- ThLa3N4 [P4/mmm]: GGA-PBE ΔH_f -1.38 eV/atom
- samarium trifluoride [Pnma]: r²SCAN ΔH_f -4.49 eV/atom [experimental value: formation enthalpy -1669 kJ/mol, or -4.325 eV/atom (298.15 K, calorimetry)]
- Sn3In4Rh8Mg3 [Cmmm]: r²SCAN ΔH_f -0.53 eV/atom
- HfSnO3 [R-3]: vdW-DF-cx ΔH_f -2.60 eV/atom
- InAlO2 [I-42d]: HSE ΔH_f -2.06 eV/atom
- fluorite-type rhodium dihydride: r2SCAN+rVV10 ΔH_f -0.01 eV/atom
- Ca2Pd2H [I4/mmm]: r²SCAN ΔH_f -0.64 eV/atom
- Ga3Nb5 [I4/mcm]: r²SCAN ΔH_f -0.41 eV/atom [experimental value: formation enthalpy -212 kJ/mol, or -0.2747 eV/atom (powder, high-temperature direct synthesis calorimetry)]
- RhAcGe [P4/nmm]: r²SCAN ΔH_f -0.84 eV/atom
- Cu2SmSi2 [I4/mmm]: r²SCAN ΔH_f -0.64 eV/atom
- Zn2NF [Pna21]: r²SCAN ΔH_f -0.99 eV/atom
- Tb2LuPt [Pnma]: r²SCAN ΔH_f -0.76 eV/atom
- CsCaC3N3 [Fm-3m]: r2SCAN+rVV10 ΔH_f -0.39 eV/atom
- Ta3CsSe6 [P-31m]: GGA-PBE ΔH_f -0.90 eV/atom
- TlBiF8 [P21]: r2SCAN+rVV10 ΔH_f -1.98 eV/atom
- AuBa2I2 [P-3m1]: vdW-DF-cx ΔH_f -1.21 eV/atom
- InPtTh [P-62m]: r²SCAN ΔH_f -1.09 eV/atom
- BaCuSi [P213]: r²SCAN ΔH_f -0.35 eV/atom
- HgSeSO7 [P2_1]: HSE06+D3 ΔH_f -0.80 eV/atom
- GdSr2NaO4 [Cmmm]: r²SCAN ΔH_f -2.95 eV/atom
- B2 InY: r²SCAN ΔH_f -0.60 eV/atom
- Nb5Si3 [I4/mcm]: r²SCAN ΔH_f -0.69 eV/atom [experimental value: formation enthalpy -451.87 kJ/mol (298 K)]
- barium monoselenide [Pm-3m]: r2SCAN+rVV10 ΔH_f -2.24 eV/atom [experimental value: BaSe (Fm-3m): formation enthalpy -89 kcal/mol (298.15 K)]
- AgPo2I [P2_1/c]: r2SCAN+rVV10 ΔH_f -0.12 eV/atom
- GaZnAsBr [P6_3/mmc]: r2SCAN+rVV10 ΔH_f -0.51 eV/atom
- rubidium hexafluorozirconate [Cmcm]: r²SCAN ΔH_f -3.68 eV/atom
- Cd3I2 [P-3m1]: r2SCAN+rVV10 ΔH_f -0.22 eV/atom
- Pb2TlCl2F5 [R3m]: r2SCAN+rVV10 ΔH_f -1.93 eV/atom
- Ba2H3Br [P-3m1]: r²SCAN ΔH_f -1.16 eV/atom
- NaFe2O4 [P-1]: r2SCAN+U ΔH_f -1.58 eV/atom
- InMgCsF6 [Imma]: r²SCAN ΔH_f -3.25 eV/atom
- Sn4Cu4Tb3 [Immm]: r²SCAN ΔH_f -0.58 eV/atom